DFT results

At the PBEsol level, Sn₂HfGeO₈ (Cmmm) shows a wavenumber of the lowest-lying optical phonon at the Brillouin zone centre (negative if imaginary) of 84.12 1/cm, a relative permittivity εr (electronic contribution, averaged over directions) of 4.686, an average κL at room temperature of 15.61 W/mK, an isotropic average of the lattice thermal conductivity tensor at room temperature in the absence of isotopic disorder of 15.91 W/mK and a mean long-wavelength refractive index of 2.165.
At the PBEsol level, Sc3TlIn2Te6 (C2/m) shows a ΔEf of -0.86 eV per atom.
At the r2SCAN level, SnCoFe₄ (P4/mmm) shows a net magnetic moment μ of 2.10 μB per atom.
According to PBEsol+D3(BJ), ordered Cs₀.₅RbNa₁.₅P (R3̄m) has a wavenumber of the lowest-lying optical phonon at the Brillouin zone centre (negative if imaginary) of -26.88 1/cm.
According to PBEsol, PbSi₃C₃Sn (Pm) (-2% (001) biaxial strain) (remark: without LO-TO splitting) has an ω_max(Γ) of 856 1/cm.
At the EAM (force field) level, TaW₃ (Pmm2) shows a K0 of 261 GPa.
According to LDA, ordered In₀.₈Al₀.₂Sb (I4̄m2) (remark: doubtful: it includes the strain energy of another functional's geometry) has a ΔEf of -0.08 eV per atom.
According to HSE06, ordered Ta₀.₅Nb₀.₅W₄Mo (Cm) has an average volume per atom of 16.0 Å³ per atom.
According to LDA, SnAlAg₂Ba (Imm2) has a DOS within ~0.2 eV of EF of 0.475 states/eV per atom.
At the DSH+SOC level, ordered TiPtGe₀.₅Si₀.₅ (R3m) shows a calculated direct band gap of 1.870 eV.
According to TPSS, InTaS₂ (P6̄m2) (uniaxially strained by +2.4% along [0001]) has a DOS within ~0.2 eV of EF of 0.385 states/eV per atom, an average Fermi velocity of 5.133 10⁵ m/s and a uniaxial stress (tension positive) of 2.589 GPa.
According to r2SCAN, Ca₂GeO₄ (dicalcium germanate) (Fddd) has an electron effective mass m* of 0.43 mₑ.
According to LDA, Ti6Al2N (P-3m1) has an average volume per atom of 14.3 Å³ per atom.
At the HSE06 level, MgSc2Se (R-3m) shows a calculated bandgap of 0.00 eV.
According to r2SCAN+SOC, Sc₄As₃Se (Pm3̄m) has an average volume per atom of 20.4 Å³ per atom.
Experimentally, TiB2 (P6/mmm) has a volume of 8.59 Å³/atom (diffraction). According to LDA, AlB2-type titanium diboride has an average volume per atom of 8.3 Å³ per atom.